Simulation summary

orthorhombic FeCo₂B [#62], +1.2% (010) biaxial strain
functional: r2SCAN meta-GGA
longest distance from Fe to its first shell of neighbours: 2.171 Å
strain normal to the (010) plane: -1.060 %

GePoTe [P21/m]
functional: rev-vdW-DF2
remark: doubtful
density of states within about 0.2 eV of the Fermi level: 0.412 states/eV per atom

GdNb2Al4 [I4/mmm]
functional: DFT (PBEsol)
energy of formation: -0.41 eV/atom

cubic LiLuNiPb [#216]
functional: HISS
calculated band gap: 0.37 eV

tetragonal AlCrNi₂C [#123]
functional: HSE06 hybrid DFT
density of states within about 0.2 eV of the Fermi level: 0.238 states/eV per atom
spin polarisation near the Fermi level: -23.29 %
largest spin moment on one atom: 2.016 μB

GdBi2O4Cl [P4/mmm]
functional: DFT (PBEsol)
net moment: 0.88 μB/atom

tetragonal ScPt₆Bi [#123]
functional: SevenNet-l3i5 (machine-learned potential)
remark: without LO-TO splitting
top optical phonon: 225 cm-1

tetragonal Mo₂Ag₂NiAl₃ [#99]
functional: HSE06 hybrid DFT
energy of formation: 0.10 eV/atom

cubic Mo₃Rh [#223], -0.75% (110) biaxial strain
functional: BEEF-vdW
density of states within about 0.2 eV of the Fermi level: 1.339 states/eV per atom
energy relative to the unstrained cell: 2.256 meV/atom
mean in-plane stress, positive in tension: -2.863 GPa

rhombohedral HfTeHI [#160], +6.75% [1-100]/[0001] shear strain
functional: HSE06+D3
remark: doubtful
mean electron mass: 0.48 m_e

orthorhombic Ag₄AlGa [#26]
functional: HSE06 hybrid DFT
density of states within about 0.4 eV of the Fermi level: 0.200 states/eV per atom

CsCl-type PdAl, same cell size and shape as PdGa
functional: DFT-LDA
elastic constant C44: 86.52 GPa
Poisson's ratio (Hill average): 0.357
longitudinal speed of sound in a polycrystal: 5.523 km/s
transverse speed of sound in a polycrystal: 2.604 km/s
elastic Debye temperature: 361.9 K

Heusler HfCo₂Sn
functional: DFT-LDA
remark: doubtful
volume: 14.2 Å³/atom
experimental value: volume = 15.03 Å³/atom (diffraction)

hexagonal Sc₅In₃ [#193]
functional: DFT (PBEsol)
density of states within about 0.4 eV of the Fermi level: 1.187 states/eV per atom
energy relative to the P4/mmm structure: -9.28 meV/atom

H-type lanthanum pyrosilicate [#2], ε_[010] = -1.6%, uniaxial
functional: r2SCAN meta-GGA
static permittivity: 13.8

Co3Ni2AgIn2 [R3m]
functional: r2SCAN meta-GGA
energy of formation: 0.21 eV/atom

tetragonal AuAlSe₂ [#122]
functional: r2SCAN meta-GGA
mean electron mass: 0.09 m_e

trigonal GaAl₂P₃ [#156], +1.6% [0001] uniaxial strain, lateral dimensions fixed
functional: r2SCAN meta-GGA
lowest optical phonon at the zone centre (negative if imaginary): 89.95 cm⁻¹

triclinic Fe₉Al₈In₄ [#1]
functional: HSE06 hybrid DFT
net moment: 0.97 μB/atom

rhombohedral MnPd₂Al₄ [#166], FM state
functional: HSE06 hybrid DFT
calculated band gap: 0.00 eV

tetragonal Pd₄Cu₃Sn [#139]
functional: PET-MAD-S 1.6 (machine-learned potential)
elastic constant C11: 212.9 GPa
elastic constant C12: 46.81 GPa
elastic constant C13: 123.1 GPa
elastic constant C33: 146.6 GPa
elastic constant C44: 70.13 GPa

Sn6GeSi3 [R3m]
functional: r2SCAN meta-GGA
volume: 29.1 Å³/atom

orthorhombic Ta₃W₂Mo₃ [#44], +1% (010) biaxial strain
functional: PET-MAD-S 1.6 (machine-learned potential)
energy relative to the unstrained cell: 3.057 meV/atom
mean in-plane stress, positive in tension: 2.995 GPa

MgSnO3 [P4mm]
functional: DFT-LDA
remark: doubtful
hole mass (harmonic mean over directions): 1.253 m_e